Mo₂N in I4₁/amd; the RPA on formation and cohesion (on r2SCAN's orbitals); formation energy E_f at the RPA level -0.27 eV per atom; RPA cohesive energy 6.08 eV per atom; vs measured: formation enthalpy -81.89 kJ/mol (powder, 298 K, combustion calorimetry)